First-principles data

Y3TiO6 in P-62m, +2% biaxial strain in the (0001) plane, other dimensions held
functional: r²SCAN
magnetic moment per atom: 0.08 μB/atom

Sr2GdAu8Sn3 in Pnnm
functional: PBE+U
calculated band gap on the k-point mesh, which may exceed the true gap (0 if below 0.1 eV): 0.00 eV

CrMoN2 in P63/mmc
functional: AM05
remark: doubtful
E_f: -0.78 eV atom⁻¹

γ-Li3AsO4 in Pnma
functional: mBJ
effective mass of electrons: 0.83 mₑ

Cd2ZnSTe2 in P3m1
functional: MACE-MPA-0+D3(BJ) (machine-learned potential)
modulus of rigidity (Hill average): 10.14 GPa
Hill Young's modulus EH: 28.10 GPa
elastic stiffness coefficient c11: 53.94 GPa
elastic stiffness coefficient c12: 35.39 GPa
elastic stiffness coefficient c13: 27.51 GPa
elastic stiffness coefficient c33: 82.55 GPa

In6NBr3 in Fm-3m
functional: PET-OMat-S (machine-learned potential)
E_f: 0.00 eV atom⁻¹

Hf2ZrGeO8 in P2
functional: SCAN
effective mass of electrons: 1.11 mₑ

Sn7Ge in P-43m, (110)-plane biaxial strain: +1.5%, cell clamped out of plane
functional: LDA
D(E) averaged from about 0.2 eV below to about 0.2 eV above EF: 0.054 states/eV per atom
energy relative to the unstrained structure: 5.173 meV atom⁻¹
half-trace of the in-plane stress tensor (compression negative): 1.627 GPa

HfZr2TiO8 in C222, +1% biaxial strain parallel to (001)
functional: GGA-PBEsol
volume per atom: 13.5 Å³ per atom

CdZnTe2 in P3m1
functional: GGA-PBE
volume per atom: 32.8 Å³ per atom

KNaGeF6 in F-43m, -1% biaxial strain parallel to (001)
functional: GGA-PBE
remark: doubtful
softest optical mode frequency at q = 0 (negative if unstable): -27.55 cm^-1

InGaPSb in Pmm2, +1.2% biaxial strain parallel to (100)
functional: vdW-DF-cx
volume per atom: 28.1 Å³ per atom

Na2Ga2Se3Te in P3m1, on the lattice of In2Ga2Se3Te
functional: PBE+D3(BJ)
D(E) averaged from about 0.2 eV below to about 0.2 eV above EF: 0.832 states/eV per atom

ThPt2 in Fd-3m, on the lattice of ThIr2
functional: r²SCAN
remark: doubtful: differences from other cells or methods may come from unequal k-meshes, smearings or other settings
modulus of rigidity (Hill average): 88.88 GPa
Hill Young's modulus EH: 236.4 GPa
elastic stiffness coefficient c11: 327.0 GPa
elastic stiffness coefficient c12: 184.0 GPa
elastic stiffness coefficient c44: 102.8 GPa

CuCo2Ge2 in Pmma
functional: r²SCAN+rVV10
magnetic moment per atom: 0.18 μB/atom

Ga2In3AlN6 in Amm2
functional: GGA-PBEsol
effective mass of electrons: 0.26 mₑ

Se2SiO6 in P21/c
functional: PW91
remark: doubtful: it includes the strain energy of another functional's geometry
E_f: -1.33 eV atom⁻¹

TaCo4Al in P-3m1, opposite spins on successive (11-20) layers
functional: GGA-PBEsol
remark: doubtful: the cell isn't fully relaxed
magnetic moment per atom: 0.29 μB/atom

zinc-blende ZnS, at 6 GPa
functional: HSE06@PBE
calculated energy gap: 3.53 eV
expt.: ZnS (sphalerite, F-43m): band gap = 3.8 eV (p-type)

HfTi2ZrN4 in P2/m
functional: PET-OMat-S (machine-learned potential)
softest optical mode frequency at q = 0 (negative if unstable): 119.6 cm^-1

BaCuGaP2 in I-4m2, under +2.25% shear between [100] and [001]
functional: PBE+D4
remark: doubtful
D(E) averaged from about 0.2 eV below to about 0.2 eV above EF: 0.093 states/eV per atom

orthorhombic NiSi in Pnma
functional: PET-OMAD-S (machine-learned potential)
volume per atom: 11.8 Å³ per atom
expt.: volume = 12.15 Å³/atom (diffraction)

HfPtSe4 in P2/m, -1.2% biaxial strain parallel to (100)
functional: PBE+D3(BJ)
length of lattice vector a: 5.956 angstrom
lattice constant b: 3.696 angstrom
cell length c: 6.027 angstrom
D_calc: 8.635 g cm⁻³
avg. NN distance rNN: 2.571 angstrom
d_min(Se–first shell): 2.540 angstrom

Ba2HfPbO6 in P4/mmm
functional: vdW-DF-cx
calculated direct band gap: 1.282 eV